Computed values

Crystal; experiment; Method; Remark; Largest atomic magnetic moment [Bohr magnetons]; Magnetic polarization J [T]; Spin polarization ratio at the Fermi energy (absolute value) [%]; Energy gain of the FM state over the most stable alternative spin configuration [meV per magnetic atom]
hexagonal BaCoO₃; ordered moment = 0.53 μB (hexagonal, chains of face-sharing CoO6 octahedra, for Co, neutron powder diffraction); r2SCAN; the magnetic order is undecided; 0.77; 0.18; 100; 2